Calculated properties

crystal	space group	case	lab value	functional	remark	result
LaY5Sc2O12	No. 1	-	-	DD-RSH-CAM	-	computed band gap 7.4 eV
RuRh4Al5	No. 123	-	-	HSE12	-	computed band gap 0.0 eV
Mg2Zn3S5	No. 119	-	-	r²SCAN	-	energy of formation -1.3 eV/atom
Cd3Sn2ZnO6	No. 5	-	-	MACE-MPA-0 (machine-learned potential)	-	volume 18 Å³/atom
Ti4CN3	No. 47	-	-	r²SCAN	doubtful: two programs disagree under PBEsol	energy of formation -1.8 eV/atom
HfTiAl2	P4/mmm	+1.5% shear strain between [001] and [110]	-	r²SCAN+SOC	-	density of states within about 0.2 eV of the Fermi level 0.724 states/eV per atom; mean Fermi velocity 4.476 10⁵ m/s; energy relative to the unstrained cell 1.426 meV/atom; shear stress 1.751 GPa
Pb2SSe	No. 166	-	-	r²SCAN	-	energy of formation -0.7 eV/atom
Ca2La4Ge2ON	No. 139	-	-	r²SCAN	without LO-TO splitting	top optical phonon 391 cm-1
Mg3Zn2O5	C2/m	-	-	MS0	-	computed smallest direct gap 3.369 eV
RuAu3	No. 221	-	-	r²SCAN	-	energy of formation 0.5 eV/atom
CuHg2TlTe4	No. 8	-	-	LDA	-	energy of formation -0.1 eV/atom
CsAcS2	P63/mmc	-	-	LDA (VWN)	-	mean electron mass 0.58 m_e
CsNaO	No. 129	-	-	HSE06	-	computed smallest direct gap 2.607 eV
C54 TiSi2	No. 70	ε = +2.4% along [100], all other strain components zero	-	r²SCAN	-	lowest optical phonon at the zone centre (negative if imaginary) 182.6 cm⁻¹
MgHgZnSe3	No. 156	(11-20) in-plane biaxial strain of -1%	-	r²SCAN	-	lowest optical phonon at the zone centre (negative if imaginary) 26.76 cm⁻¹
Ni3Co4Ge2	P-3m1	-	-	PET-OMat-S (machine-learned potential)	-	lowest optical phonon at the zone centre (negative if imaginary) 93.48 cm⁻¹
NbRh2Cu	No. 225	-	-	HSE06	-	energy of formation -0.5 eV/atom
NbCuNi6	No. 65	-	-	PET-OMAD-S (machine-learned potential)	without LO-TO splitting	top optical phonon 274 cm-1
SbAsO4	No. 88	-	-	WC	-	mean electron mass 0.58 m_e
hexagonal InN	-	[1-100]–[11-20] shear strain: +5.4%	unstrained InN (P63mc): band gap = 0.7 eV (photoluminescence)	HSE06	-	computed smallest direct gap 0.563 eV
Zr3SnH	Pm-3m	on the lattice of Ti3SnH	-	optB88-vdW	-	density of states within about 0.2 eV of the Fermi level 0.957 states/eV per atom
Ti2Mo2GeSi	No. 99	cell parameters taken from Ti2V2GeSi	-	HSE06	-	density of states within about 0.2 eV of the Fermi level 0.424 states/eV per atom
La7Zn	No. 225	-	-	r²SCAN	-	volume 33 Å³/atom
Pb2CdSnTe4	No. 99	(110) in-plane biaxial strain of -0.8%	-	PET-OMAD-S (machine-learned potential)	-	volume 31 Å³/atom
Ca2Zn4S5Se	No. 156	-	-	r²SCAN	without LO-TO splitting	top optical phonon 386 cm-1
CaCu2Al	P63/mmc	-	-	r²SCAN	-	density of states within about 0.2 eV of the Fermi level 0.414 states/eV per atom
BaSrNBr	R3m	-	-	r²SCAN	-	lattice constant a 3.993 Å; lattice constant c 23.07 Å; density 4.986 g/cm³; mean distance to the nearest neighbour 2.827 Å
PbGe6Si	P3m1	-	-	HSE06	doubtful: it includes the strain energy of another functional's geometry	energy of formation 0.2 eV/atom
CrFePd8Au2	No. 69	-	-	PBEsol	not the ground state	density of states within about 0.4 eV of the Fermi level 1.059 states/eV per atom; spin polarisation near the Fermi level 8.58 %; shear modulus (Hill average) 53.63 GPa; Young's modulus (Hill average) 146.8 GPa; highest zone-centre vibration of the computed cell 226.4 cm⁻¹; largest spin moment on one atom 3.270 μB
NbAg4	I4/m	-1% biaxial strain in the (001) plane	-	r²SCAN	-	lowest optical phonon at the zone centre (negative if imaginary) 114.4 cm⁻¹
Cd2Ni3Si	R-3m	-	-	r²SCAN+rVV10	-	energy of formation -0.2 eV/atom
CaPtCu2	No. 160	-	-	LDA	-	energy of formation -0.3 eV/atom